First-principles data

1. LuNiC2 [Amm2]: B3LYP lattice constant a 3.530 Å, lattice constant b 4.478 Å, lattice constant c 6.015 Å [observed: a = 3.451, b = 4.479, c = 5.986 Å (single crystal, 298 K, single-crystal XRD, on the paper's own axes)]